Computed values

Au₂MgSc (No. 194)
functional: PBEsol
remark: without LO-TO splitting
highest-frequency Γ mode without LO–TO splitting: 298 cm⁻¹

FeO (Cmcm)
functional: SevenNet-l3i5 (machine-learned potential)
remark: doubtful: it relaxed to a cell whose proportions differ from the given one's by over 8%
highest Γ-point phonon frequency of the simulation cell: 522.9 cm⁻¹

CaCu₄La (No. 44)
functional: r2SCAN
remark: without LO-TO splitting
highest-frequency Γ mode without LO–TO splitting: 194 cm⁻¹

As₂Ca₃P (No. 189), [0001] axis strained by +1.5%, remaining dimensions unchanged
functional: PBEsol
remark: without LO-TO splitting
highest-frequency Γ mode without LO–TO splitting: 395 cm⁻¹

BaRh₂Sn (No. 166)
functional: PBEsol
density of states within about 0.2 eV of the Fermi energy: 0.702 states/eV per atom
Fermi velocity averaged over the Fermi surface: 4.383 10⁵ m/s

InLi₂ (No. 139), in the unit cell of Mg₂In
functional: PBEsol
room-temperature resistivity: 15.0 μΩ cm

GaLi₂Mg₂O₆Tl (No. 5)
functional: r2SCAN
atomic volume: 9.9 A^3/atom

PdSiSr (No. 194)
functional: optPBE-vdW
ΔE_f: -0.67 eV/atom

I₆In₂LaRb (No. 146)
functional: PBEsol
C33: 10.57 GPa
C44: 3.72 GPa
ν_VRH: 0.410
polycrystalline P-wave velocity: 1.759 km/s
transverse sound velocity v_t of the polycrystalline aggregate: 0.687 km/s
elastic-constant Debye temperature T_D: 64.23 K

Na4GaI5 (I4/m)
functional: MACE-MPA-0 (machine-learned potential)
ΔE_f: -1.22 eV/atom

AlCo₃Mn₂ (No. 65), biaxially strained by +2.25% in the (100) plane
functional: HSEsol
magnetic moment: 1.97 μB per atom

AlCo₂NiPtSi (No. 24)
functional: PET-OMat-S (machine-learned potential)
ΔE_f: -0.26 eV/atom

AlCoHfRu (No. 216)
functional: PET-OMat-S (machine-learned potential)
atomic volume: 14.5 A^3/atom

ceria (CeO2) (Fm-3m), +4.5% shear strain between [001] and [110]
functional: optB88-vdW
strain energy per atom: 1.612 meV atom⁻¹
tangential stress: 1.000 GPa

TiVSi (P4/nmm), -2% uniaxial strain along [100]
functional: r2SCAN
lattice parameter c: 6.935 Å
ρ: 4.884 g/cm^3
average nearest-neighbor distance: 2.535 Å
shortest center-to-vertex distance in the V coordination polyhedron: 2.496 Å
longest V–X distance (X = first-shell neighbor): 2.543 Å
average transverse strain: 1.081 %

Ge₄HfNi₂V (No. 99), in the unit cell of HfTiNi₂Ge₄
functional: HSE06
theoretical band gap E_g: 0.00 eV

Co₄MoTi₆W (No. 139)
functional: PBEsol
atomic volume: 13.6 A^3/atom

GaGdIr₃Y (No. 160), external pressure of 4 GPa
functional: PBEsol
volume strain ε_V: -2.123 %

AsBaRb (No. 129)
functional: PBEsol
theoretical band gap E_g: 0.66 eV

ScNiCoIn (F-43m), on the lattice of ScIrCoIn
functional: PBEsol+DMFT
largest persistent d-electron local moment in the paramagnet: 0.750 μ_B
largest unscreened (instantaneous) d-shell local moment: 1.541 μ_B
mass enhancement factor: 2.191

IrO₄W (No. 109)
functional: vdW-DF-C09
magnetic moment: 0.00 μB per atom

Br₅CdClRbY (No. 1)
functional: r2SCAN
ΔE_f: -1.94 eV/atom

InTe (C2/m)
functional: HSE06+D3(BJ)
theoretical minimum direct band gap: 1.333 eV
experimental value: InTe (tetragonal TlSe-type, I4/mcm): band gap = 0.4 eV (77 K, scanning tunnelling spectroscopy)

Ge₃PbSiSn₇ (No. 156)
functional: rVV10
density of states within about 0.4 eV of the Fermi energy: 0.119 states/eV per atom